- HfZrNb2O8 (space group P-4m2, No. 115): SevenNet-0 (machine-learned potential) average volume per atom 11 Å3/atom
- CsBi2 (space group Fd-3m, No. 227): SevenNet-l3i5 (machine-learned potential) average volume per atom 39 Å3/atom
- EuGeN2 (space group P3m1, No. 156), -1.2% strain applied along the [1-100] axis: DFT-PBEsol average volume per atom 15 Å3/atom
- Ag5CuSn6 (space group P-3m1): vdW-DF-cx average volume per atom 22 Å3/atom
- ZrS2 (space group P4_2/nmc, No. 137): GFN1-xTB (tight binding) average volume per atom 21 Å3/atom
- ordered Ta0.5Nb0.5Co2 (space group F-43m, No. 216), -1% strain applied along the [001] axis: DFT-PBE average volume per atom 13 Å3/atom
- Al2AsSb (space group R3m), at 2 GPa: DFT (LDA) average volume per atom 25 Å3/atom
- ordered Sn0.25Si0.75 (space group P-4m2, No. 115): revTPSS average volume per atom 23 Å3/atom
- perovskite LaLuO3, pressure: 4 GPa: PET-MAD-S 1.6 (machine-learned potential) average volume per atom 14 Å3/atom
- InLiSe (space group P4/mmm, No. 123): MACE-MPA-0 (machine-learned potential) average volume per atom 26 Å3/atom
- RuCo3GeSi3 (space group R3), -0.75% biaxial strain in the (0001) plane: PET-OMat-S (machine-learned potential) average volume per atom 12 Å3/atom
- CaPdBr6 (space group R-3, No. 148): DFT-PBE average volume per atom 30 Å3/atom
- α-Cs3Sb2Cl9 (space group P321): DFT-PBEsol average volume per atom 32 Å3/atom [observed: volume = 33.68 Å³/atom (diffraction)]
- NbMoAl10 (space group R-3): DFT-PBEsol average volume per atom 16 Å3/atom
- HfZrGe4Si2O16 (space group C2/m, No. 12): PET-MAD-S 1.6 (machine-learned potential) average volume per atom 10 Å3/atom
- InGaNSb (space group R3m, No. 160), -1.6% strain applied along the [0001] axis: PET-OMat-S (machine-learned potential) average volume per atom 22 Å3/atom
- InGaN2 (space group P3m1), -0.5% uniaxial strain along [11-20]: PBEsol+D3(BJ) average volume per atom 13 Å3/atom
- ordered W0.5Mo0.5O3 (space group P42_12, No. 90): DFT-r2SCAN average volume per atom 14 Å3/atom
- Cd3Hg2S2Te3 (space group Cm, No. 8), biaxially strained by +3% in the (001) plane: DFT (LDA) average volume per atom 30 Å3/atom
- K4Cd2CS2 (space group P4/mmm, No. 123), pressure: 1 GPa: DFT-PBE average volume per atom 27 Å3/atom
- tetragonal CsO2 (space group I4/mmm, No. 139), biaxially strained by -1% in the (001) plane: DFT-PBEsol average volume per atom 22 Å3/atom [observed: unstrained CsO2 (I4/mmm): volume = 24.55 Å³/atom (diffraction)]
- MgO (space group R-3m, No. 166): rigid-ion Morse (force field) average volume per atom 10 Å3/atom [observed: MgO (Fm-3m): volume = 9.34 Å³/atom (diffraction)]
- Rb2AgSb (space group Cmcm, No. 63), biaxially strained by +0.8% in the (100) plane: DFT-PBEsol average volume per atom 37 Å3/atom
- CSi7 (space group Pmm2, No. 25): DFT-PBE average volume per atom 18 Å3/atom